According to hybrid DFT (HSE06), LiGe2N3 in No. 12 has a theoretical smallest valence-to-conduction band separation at the same k-point of 2.86 eV. In experiments on LiGe2N3 (Cmc21), the band gap is 4.16 eV.

According to DFT (r2SCAN), the (001) surface of BaRu2Ge2 in I4/mmm has a WF of 1.50 eV.

According to DFT (r2SCAN), antiperovskite Li3OI has a stabilisation energy of the self-trapped hole relative to the delocalised hole of 0.56 eV and a position of the hole polaron level relative to the valence band edge of 1.58 eV.

At the DFT (r2SCAN) level, Zr3Te in I-4 shows a mean atomic volume of 23.0 Å^3/atom.

According to DFT (r2SCAN), interstitial hydrogen (H_i) in samarium aluminate (SmAlO3) in No. 74 (remark: 4f moments left out) has a binding energy for single-H insertion of -3.66 eV, a lattice volume expansion due to a single hydrogen interstitial of 4.5 Å3 and a difference in total cell magnetic moment (with minus without one interstitial H atom) of 0.98 μB.

At the r2SCAN+rVV10 level, Sr2CuO2Cl in No. 166 shows a mean atomic volume of 20.9 Å^3/atom. Experimentally, Sr2CuO2Cl (P3121) has a volume of 21.34 Å³/atom (diffraction).

At the DFT (r2SCAN) level, LiAlAs2O7 in No. 5 shows a volumetric mass density of 4.14 g/cc, an energy relative to competing phases of -12 meV atom⁻¹ and an atomisation energy per atom of 4.78 eV atom⁻¹. In experiments on LiAlAs2O7 (monoclinic), the density is 4.146 g/cm³ (calculated from lattice parameters, X-ray).

According to r2SCAN+rVV10, the (10-17) surface of BaPbTe2 in R-3m has an E_surf of 0.40 J m-2.

At the r2SCAN+rVV10 level, RbNaLi4Sb2 in No. 166 shows a magnetic moment of 0.00 μB/atom.

According to DFT (r2SCAN), nickel selenide (NiSe) in No. 160 has a volumetric mass density of 7.15 g/cc, an energy relative to competing phases of 13 meV atom⁻¹, an atomisation energy per atom of 3.93 eV atom⁻¹ and a density of states at the Fermi level of 0.39 per eV per atom. In the lab, it shows a density of 7.114 g/cm³ (γ, millerite type, powder, X-ray). In the lab, NiSe (phase not stated) shows a cohesive energy of 728 kJ/mol (heats of formation).

According to r2SCAN+U ΔSCF, scaled to measurement, monticellite (calcium magnesium orthosilicate) has an estimated energy of the first 4f–5d absorption band of Eu²⁺ of 2.46 eV.

At the DFT (r2SCAN) level, SrPdAs in No. 194 shows a formation energy of -1.08 eV atom⁻¹.

At the GW (G0W0 from r2SCAN) level, sphalerite (zinc sulfide) (start: r²SCAN) shows a theoretical band gap of 3.73 eV. Experiment gives it a band gap of 3.8 eV (sphalerite, p-type).

At the DFT (r2SCAN) level, Ba(OH)2·H2O in No. 26 shows a formation energy of -1.62 eV atom⁻¹. As measured, Ba(OH)2(H2O) (phase not stated) has a formation enthalpy of -298.4 kcal/mol (298 K).

At the RPBE level, the Pd2Ga3(01-11) surface in No. 164 shows an adsorption energy of atomic carbon at the GGA-RPBE level of 4.12 eV, a CH3 adsorption energy using the revised PBE functional of Hammer, Hansen and Nørskov of 0.76 eV and a RPBE adsorption energy difference ΔE_C − ΔE_CH3 of 3.36 eV.

According to DFT (r2SCAN), Ru2Si in Pnma has a magnetic moment of 0.00 μB/atom.

At the hybrid DFT (HSE06) level, K2Cd2O3 in No. 14 shows a theoretical smallest valence-to-conduction band separation at the same k-point of 1.96 eV.

According to DFT (r2SCAN), MgMoO3 in No. 2 has a theoretical smallest valence-to-conduction band separation at the same k-point of 0.52 eV.

At the DFT (r2SCAN) level, alpha-quartz silica shows a magnetic moment of 0.00 μB/atom.

At the r2SCAN+rVV10 level, CrWO6 in No. 4 shows a mean atomic volume of 12.7 Å^3/atom.

At the r2SCAN level, cubic GaN, doped with 10^16 cm⁻³ Mg, grown at 850 °C with anion share 0.88 shows a Fermi level E_F at T = 300 K of 0.239 eV and an acceptor level measured from the valence-band edge of 0.127 eV.

According to r2SCAN+D4, boron oxyfluoride (BOF) in No. 14 has a volumetric mass density of 2.70 g/cc.

At the r2SCAN+rVV10 level, Rb2Zn3O4 in Ibam shows a formation energy of -1.59 eV atom⁻¹.

At the r2SCAN+rVV10 level, the KLaBe4N4(001) surface in No. 125 shows an E_surf of 0.60 J m-2.

At the HSE06, with the vacuum from r2SCAN+rVV10 level, the pyrite platinum diphosphide(100) surface shows an ionisation energy calculated with HSE06 of 6.11 eV and an EA (HSE06, most stable surface) of 4.20 eV.

According to DFT (r2SCAN), AlVO4 in P-1 has an ε_∞ (r2SCAN) of 3.61.

According to hybrid DFT (HSE06), barium hydride fluoride (BaHF) in No. 216 has a theoretical band gap of 4.95 eV.

At the HSE06, with the vacuum from r2SCAN+rVV10 level, the (111) surface of CdGa2Se2S2 in Fmm2 shows an IP (HSE06, most stable facet) of 6.37 eV and a HSE06 electron affinity of 4.34 eV.

According to DFT (r2SCAN), Ba3Cd2Zn4O9 in No. 71 has a volumetric mass density of 6.77 g/cc, an energy relative to competing phases of 33 meV atom⁻¹ and an atomisation energy per atom of 4.14 eV atom⁻¹.

At the PBEsol level, Ru: the Ru(0001) surface with 1 C and 3 O added, structure d84ea3 shows an E_rel (start = 0) of -0.54 eV.

At the RPBE level, the (110) surface of CsCl-type LaZn in Pm-3m shows an adsorption energy of atomic nitrogen at the GGA-RPBE level of -1.29 eV.

At the PET-MAD, by classical dynamics level, Li3(SO4)Br in P63mc (element: Li, temperature: 600, vacancies: 2) (remark: the mean slope of a curved Arrhenius plot) shows an Arrhenius activation energy of lithium diffusivity with 2% of lithium sites unoccupied from MD simulations using a foundation potential of 0.57 eV.